Computed values

FeGa$_{2}$O$_{4}$ (iron gallium oxide) [I4$_{1}$/amd, no. 141]; r²SCAN+U; volume: 10.6 Å³ per atom
In$_{2}$Ta$_{4}$O$_{11}$ (indium tantalum oxide) [R$\bar{3}$c, no. 167]; hybrid DFT (HSE06); volume: 12.6 Å³ per atom
La2HfRuO6 [P21/c], (011) surface; DFT (r2SCAN) (remark: may be polar); surface energy: 1.58 J/m²
intermetallic Ba$_{2}$MnPd$_{2}$ [P$\bar{3}$m1, no. 164]; DFT (r2SCAN); net moment: 0.00 μB per atom
Hg20BeS21 [P3]; HSEsol; net moment: 0.00 μB per atom
Mo$_{8}$Si$_{15}$P [P4mm, no. 99]; DFT (r2SCAN); net moment: 0.00 μB per atom
intermetallic Rh$_{2}$FeAl [Fm$\bar{3}$m, no. 225]; DFT (r2SCAN); energy of formation: -0.72 eV per atom
Al4SiC4 [P63mc]; DD-RSH-CAM; computed band gap: 2.10 eV [measured: band gap = 2.5 eV (hexagonal wurtzite-type Al4SiC4, phase modulated spectroscopic ellipsometry)]
Ag$_{2}$InGaTe$_{2}$Se$_{2}$ [C2, no. 5]; an optimally tuned hybrid (PBE-based); tuned share of exact exchange at short range: 31.4 %; spread of the Wannier function that it's tuned on: 3.22 Å²
PmCd2F7 [P63/mmc]; r²SCAN+rVV10 (remark: 4f moments left out); net moment: 0.00 μB per atom
Zr$_{11}$WC$_{12}$ (zirconium tungsten carbide) [C2/m, no. 12]; DFT (r2SCAN); computed band gap: 0.00 eV
Sc$_{7}$As$_{3}$Se [P3m1, no. 156]; DFT (r2SCAN); bulk modulus: 65 GPa